Simulation summary

compound & space group & case & method & result & experimental value \\
\hline
Cu8GeS6 & Pmn21 & - & DFT (r2SCAN) & volume 15.8 Å³ per atom & volume 16.14 Å³/atom (diffraction) \\
(11-1)-oriented Hf$_{7}$BaAsO$_{16}$ surface & #1 & - & DFT (r2SCAN) & surface energy 0.92 J/m² & - \\
VNi$_{12}$Ca$_{7}$O$_{32}$ & #1 & - & r²SCAN+U & formation energy -1.59 eV per atom & - \\
Cs2Hg6S7 & P42nm & - & r²SCAN+rVV10 & volume 27.3 Å³ per atom & volume 27.62 Å³/atom (215 K, diffraction) \\
ZnBe$_{4}$Ni$_{5}$ & #123 & - & DFT (r2SCAN) & net magnetic moment 0.00 μB per atom & - \\
Mg16Sn15O45(NO3) & R3 & - & r²SCANh & formation energy -2.20 eV per atom & - \\
Li6ZnGa2 & Cmcm & - & DFT (r2SCAN) & density 2.97 g/cm³; energy above competing phases 5 meV/atom; cohesive energy 2.10 eV/atom; states at Fermi level 0.30 per eV per atom & - \\
V$_{3}$CaO$_{8}$ & #12 & - & r²SCAN+U & volume 13.3 Å³ per atom & - \\
ULu$_{6}$O$_{12}$ & #148 & - & r²SCAN+rVV10 & shear modulus 64 GPa; Young's modulus 170 GPa & - \\
Pd$_{4}$Sr$_{7}$ & #12 & - & DFT (r2SCAN) & volume 32.3 Å³ per atom & - \\
(001)-oriented Bi$_{2}$PbSr$_{7}$O$_{2}$ surface & #139 & - & r²SCAN+rVV10 & surface energy 0.49 J/m² & - \\
NbS & P-6m2 & - & r²SCAN, harmonic & lowest optical phonon at Γ (negative if imaginary) by r2SCAN 355 cm⁻¹; highest phonon at Γ without the LO shift by r2SCAN 365 cm⁻¹; lowest phonon among the waves that double the cell (negative if imaginary) by r2SCAN 114 cm⁻¹; most imaginary phonon (negative, or 0 if there is none) by r2SCAN 0 cm⁻¹; top of the phonon spectrum by r2SCAN 387 cm⁻¹; mean phonon frequency by r2SCAN 247 cm⁻¹ & - \\
In$_{2}$TeS$_{5}$ & #1 & - & DFT (r2SCAN) & volume 29.0 Å³ per atom & - \\
(130)-oriented ZnRhZr surface & #63 & - & DFT (r2SCAN) & surface energy 1.62 J/m² & - \\
CoGeO3 & C2/c & - & DFT (r2SCAN) & largest atomic moment 2.57 μB; magnetisation 0.00 T; lead of parallel spins over the best other order -6 meV per magnetic atom & ordered moment 4.39 μB (single crystal, for Co, 3 K, single-crystal neutron diffraction) \\
(11-1)-oriented Au$_{2}$Ni$_{4}$Si$_{7}$ surface & #12 & spin polarization neglected & DFT (r2SCAN) & surface energy 1.46 J/m² & - \\
(111)-oriented Zr$_{4}$O$_{5}$N$_{2}$ surface & #108 & - & DFT (r2SCAN) & surface energy 1.21 J/m² & - \\
(213)-oriented Tl$_{3}$Ho$_{5}$ surface & #140 & - & DFT (r2SCAN) & surface energy 1.13 J/m² & - \\
B19 WIr & Pmma & - & DFT (r2SCAN) & adsorption energy of C by r2SCAN 1.67 eV & - \\
Cd$_{15}$AgO$_{8}$Te$_{8}$ & #5 & - & DFT (r2SCAN) & volume 23.7 Å³ per atom & - \\
wolframite-type scandium niobate & #13 & P in an interstitial position & DFT (r2SCAN) & volume that one added P atom takes up 16.6 Å³; change of the cell's net moment with one P atom added 3 μB & - \\
Ba3ZnNb2O9 & P-3m1 & - & PBE0 & volume 13.7 Å³ per atom & - \\
S12A7 & #82 & N substituting for O & r²SCAN, against HSE06's band edges & defect's donor level, below the conduction-band bottom 1.56 eV; defect's deepest level, from the nearer band edge 1.28 eV; defect's acceptor level, above the valence-band top 1.28 eV; defect's classical barrier to capture 0.03 eV; peak energy of the acceptor's emission 0.40 eV & - \\
Sc$_{2}$AuAgO$_{4}$ & #164 & - & a fit to the RPA's screening (on r²SCAN's bands) & inverse range of the screening 1.38 Å⁻¹ & - \\